Task: estimate the PET-OMAD-S (machine-learned potential) result for TiWAl₆ [P4/mmm, no. 123] ((001) biaxial strain, ε = -0.8%).
Answer: mean atomic volume 14.9 Å³/atom

Task: estimate the MACE-MPA-0+D3(BJ) (machine-learned potential) result for ordered W₀.₂₅Mo₀.₇₅S₂ [Pmm2, no. 25] ((010) biaxial strain, ε = -1%).
Answer: mean atomic volume 17.6 Å³/atom

Q: What does PET-MAD-S 1.6 (machine-learned potential) give for BaAl₂ZrO₆ [P2₁/m, no. 11] (under 1.5 GPa pressure)?
A: The mean atomic volume is 13.6 Å³/atom.

Q: What does LDA give for HfSn₂O₆ [I4/mmm, no. 139]?
A: The mean atomic volume is 10.8 Å³/atom.

Q: What does PBE+D3(BJ) give for Bi3SbTe6 [R3m] (-2% biaxial strain in the (0001) plane)?
A: The mean atomic volume is 32.5 Å³/atom.

Q: What does GGA-PBE give for Ta₃Mo₃C₄ [P3m1, no. 156]?
A: The mean atomic volume is 12.4 Å³/atom.

Q: What does MACE-MPA-0 (machine-learned potential) give for Sr₂HfSnO₆ [I4/m, no. 87] ((001) biaxial strain, ε = -2%)?
A: The mean atomic volume is 13.4 Å³/atom.

In experiments on CaRuO3 (Pnma), the volume is 11.29 Å³/atom (diffraction).
Task: estimate the SevenNet-0 (machine-learned potential) result for calcium ruthenium trioxide [I4/mcm, no. 140].
Answer: mean atomic volume 11.8 Å³/atom

Q: What does SevenNet-l3i5 (machine-learned potential) give for ordered FeSn₀.₂₅Ge₁.₇₅ [Amm2, no. 38] ((100) biaxial strain, ε = -2%)?
A: The mean atomic volume is 14.8 Å³/atom.

Q: What does GGA-PBEsol give for zinc-blende AlP [F-43m] (-1.5% uniaxial strain along [110])?
A: The mean atomic volume is 20.3 Å³/atom.

Measurements on Sn (Fd-3m) find a volume of 34.19 Å³/atom (diffraction).
Task: estimate the WC result for alpha-elemental tin.
Answer: mean atomic volume 34.8 Å³/atom

Task: estimate the PET-OMat-S+D3(BJ) (machine-learned potential) result for Ag₂CdSnS₄ [I4̄2m, no. 121].
Answer: mean atomic volume 24.1 Å³/atom

Q: What does GGA-PBE give for MnCoGeSi₁₁ [P2₁, no. 4]?
A: The mean atomic volume is 15.1 Å³/atom.

Experiment gives Cu2ZnSnS4 (I-4) a volume of 20.02 Å³/atom (293 K, diffraction).
Task: estimate the MACE-MPA-0 (machine-learned potential) result for wurtzstannite copper zinc tin sulphide.
Answer: mean atomic volume 20.4 Å³/atom

Q: What does GGA-PBE give for Ba₂TiMoO₆ [P4/mmm, no. 123] ((001) biaxial strain, ε = -1%)?
A: The mean atomic volume is 13.0 Å³/atom.

In experiments on unstrained CsH2PO4 (P21/m), the volume is 14.67 Å³/atom (diffraction).
Task: estimate the PET-MAD-S 1.6 (machine-learned potential) result for monoclinic caesium dihydrogen phosphate [P2₁/m, no. 11] ((001) biaxial strain, ε = -1.5%).
Answer: mean atomic volume 14.2 Å³/atom

Experimentally, unstrained CuAlCl4 (Pna21) has a volume of 25.06 Å³/atom (293 K, diffraction).
Task: estimate the PBE+D3(BJ) result for alpha-cuprous tetrachloroaluminate (+0.5% [001] uniaxial strain).
Answer: mean atomic volume 23.7 Å³/atom

Q: What does PET-OMat-S (machine-learned potential) give for CoPtNi₆ [Pmm2, no. 25]?
A: The mean atomic volume is 11.5 Å³/atom.

In experiments on unstrained CuCl (P63mc), the volume is 21.25 Å³/atom (diffraction).
Q: What does GFN1-xTB (tight binding) give for β-copper monochloride ((0001) biaxial strain, ε = -1%)?
A: The mean atomic volume is 20.7 Å³/atom.

Q: What does SevenNet-l3i5 (machine-learned potential) give for La₂ScAlO₆ [I4/m, no. 87]?
A: The mean atomic volume is 12.3 Å³/atom.

Q: What does GGA-PBE give for Ti2HfMoSi4 [Pmm2] (at 6 GPa)?
A: The mean atomic volume is 14.8 Å³/atom.

Task: estimate the PET-OMAD-S (machine-learned potential) result for AuSn₈Sb [C222, no. 21].
Answer: mean atomic volume 26.6 Å³/atom

As measured, SiC (R3m) has a volume of 10.36 Å³/atom (diffraction).
Q: What does LDA give for carborundum [P3m1, no. 156]?
A: The mean atomic volume is 10.3 Å³/atom.

In experiments on Ge (Fd-3m), the volume is 22.63 Å³/atom (diffraction).
Task: estimate the LAK result for diamond-cubic germanium.
Answer: mean atomic volume 24.0 Å³/atom